DFT results

Crystal & Symmetry & System & Method & Result & measured \\
\hline
monoclinic BiSeBr & P2$_1$/m & +3.38% shear strain between [010] and [100] & B3LYP & calculated smallest valence-to-conduction band gap at the same k-point 2.673 eV & BiSeBr (Pnma): smallest direct gap = 1.54 eV (film, room-temperature photoluminescence peak) \\
tetragonal Al$_2$Ru$_3$W & P4/mmm & +1% biaxial strain in the (100) plane & DFT (r2SCAN) & calculated band-gap energy 0.0 eV & - \\